compound	space group	system	theory	result	experiment
Mg5Ga6O14	P-1	temperature: 300	r²SCAN	lattice thermal conductivity in its best direction at 300 K by the Boltzmann equation in r2SCAN 12.36 W/(m K); mean lattice thermal conductivity with one isotope of each element at 300 K by the Boltzmann equation in r2SCAN 11.55 W/(m K); share of the heat-carrying phonons' scattering that is by four-phonon collisions at 300 K by the Boltzmann equation in r2SCAN 3.8 %; free path beyond which half of the heat is carried at 300 K by the Boltzmann equation in r2SCAN 100.9 nm; lattice thermal conductivity along a at 300 K by the Boltzmann equation in r2SCAN 12.21 W/(m K); lattice thermal conductivity along b at 300 K by the Boltzmann equation in r2SCAN 10.20 W/(m K)	-
ZnInAlO4	Cmcm	-	r²SCAN	lattice thermal conductivity in its best direction at 300 K by the Boltzmann equation in r2SCAN 20.88 W/(m K)	-
Cs2CdSnTe4	Fddd	temperature: 300	r²SCAN+rVV10	lattice thermal conductivity in its best direction at 300 K by the Boltzmann equation in r2SCAN 0.50 W/(m K); mean lattice thermal conductivity with one isotope of each element at 300 K by the Boltzmann equation in r2SCAN 0.34 W/(m K); share of the heat-carrying phonons' scattering that is by four-phonon collisions at 300 K by the Boltzmann equation in r2SCAN 17.2 %; free path beyond which half of the heat is carried at 300 K by the Boltzmann equation in r2SCAN 6.0 nm; lattice thermal conductivity along a at 300 K by the Boltzmann equation in r2SCAN 0.50 W/(m K); lattice thermal conductivity along b at 300 K by the Boltzmann equation in r2SCAN 0.26 W/(m K)	-
Ba6SnNb4O18	R-3m	-	r²SCAN	lattice thermal conductivity in its best direction at 300 K by the Boltzmann equation in r2SCAN 3.38 W/(m K)	-
Sr6ScAl(BO3)6	R-3	-	r²SCAN	lattice thermal conductivity in its best direction at 300 K by the Boltzmann equation in r2SCAN 3.47 W/(m K)	-
ordered CsGe0.5Si0.5	I-4c2	temperature: 300	r²SCAN	lattice thermal conductivity in its best direction at 300 K by the Boltzmann equation in r2SCAN 0.32 W/(m K); mean lattice thermal conductivity with one isotope of each element at 300 K by the Boltzmann equation in r2SCAN 0.31 W/(m K); share of the heat-carrying phonons' scattering that is by four-phonon collisions at 300 K by the Boltzmann equation in r2SCAN 11.0 %; free path beyond which half of the heat is carried at 300 K by the Boltzmann equation in r2SCAN 15.9 nm; lattice thermal conductivity along a at 300 K by the Boltzmann equation in r2SCAN 0.32 W/(m K); lattice thermal conductivity along b at 300 K by the Boltzmann equation in r2SCAN 0.32 W/(m K)	-
ZnTe	F-43m	temperature: 300	r²SCAN	lattice thermal conductivity in its best direction at 300 K by the Boltzmann equation in r2SCAN 19.07 W/(m K); mean lattice thermal conductivity with one isotope of each element at 300 K by the Boltzmann equation in r2SCAN 19.89 W/(m K); share of the heat-carrying phonons' scattering that is by four-phonon collisions at 300 K by the Boltzmann equation in r2SCAN 23.0 %; free path beyond which half of the heat is carried at 300 K by the Boltzmann equation in r2SCAN 464.3 nm; lattice thermal conductivity along a at 300 K by the Boltzmann equation in r2SCAN 19.07 W/(m K); lattice thermal conductivity along b at 300 K by the Boltzmann equation in r2SCAN 19.07 W/(m K)	thermal conductivity 13.21 W/(m K) (295 K, photopyroelectric diffusivity and effusivity)
TlYTe2	R-3m	temperature: 300	r²SCAN	lattice thermal conductivity in its best direction at 300 K by the Boltzmann equation in r2SCAN 1.13 W/(m K); mean lattice thermal conductivity with one isotope of each element at 300 K by the Boltzmann equation in r2SCAN 1.05 W/(m K); share of the heat-carrying phonons' scattering that is by four-phonon collisions at 300 K by the Boltzmann equation in r2SCAN 19.6 %; free path beyond which half of the heat is carried at 300 K by the Boltzmann equation in r2SCAN 11.3 nm; lattice thermal conductivity along a at 300 K by the Boltzmann equation in r2SCAN 1.13 W/(m K); lattice thermal conductivity along b at 300 K by the Boltzmann equation in r2SCAN 1.13 W/(m K)	-
BaNiO3	P63cm	temperature: 300	r²SCAN	lattice thermal conductivity in its best direction at 300 K by the Boltzmann equation in r2SCAN 37.37 W/(m K); mean lattice thermal conductivity with one isotope of each element at 300 K by the Boltzmann equation in r2SCAN 15.98 W/(m K); share of the heat-carrying phonons' scattering that is by four-phonon collisions at 300 K by the Boltzmann equation in r2SCAN 10.6 %; free path beyond which half of the heat is carried at 300 K by the Boltzmann equation in r2SCAN 20.6 nm; lattice thermal conductivity along a at 300 K by the Boltzmann equation in r2SCAN 2.77 W/(m K); lattice thermal conductivity along b at 300 K by the Boltzmann equation in r2SCAN 2.77 W/(m K)	-
SrNd2Te4	P2/m	-	r²SCAN+rVV10	lattice thermal conductivity in its best direction at 300 K by the Boltzmann equation in r2SCAN 3.74 W/(m K)	-
Ca2MgSiTe	P4/nmm	temperature: 300	r²SCAN	lattice thermal conductivity in its best direction at 300 K by the Boltzmann equation in r2SCAN 4.42 W/(m K); mean lattice thermal conductivity with one isotope of each element at 300 K by the Boltzmann equation in r2SCAN 3.69 W/(m K); share of the heat-carrying phonons' scattering that is by four-phonon collisions at 300 K by the Boltzmann equation in r2SCAN 9.5 %; free path beyond which half of the heat is carried at 300 K by the Boltzmann equation in r2SCAN 18.5 nm; lattice thermal conductivity along a at 300 K by the Boltzmann equation in r2SCAN 4.42 W/(m K); lattice thermal conductivity along b at 300 K by the Boltzmann equation in r2SCAN 4.42 W/(m K)	-
CuGaGeTe4	I-4	temperature: 300	r²SCAN	lattice thermal conductivity in its best direction at 300 K by the Boltzmann equation in r2SCAN 5.67 W/(m K); mean lattice thermal conductivity with one isotope of each element at 300 K by the Boltzmann equation in r2SCAN 4.91 W/(m K); share of the heat-carrying phonons' scattering that is by four-phonon collisions at 300 K by the Boltzmann equation in r2SCAN 9.2 %; free path beyond which half of the heat is carried at 300 K by the Boltzmann equation in r2SCAN 88.9 nm; lattice thermal conductivity along a at 300 K by the Boltzmann equation in r2SCAN 4.38 W/(m K); lattice thermal conductivity along b at 300 K by the Boltzmann equation in r2SCAN 4.38 W/(m K)	-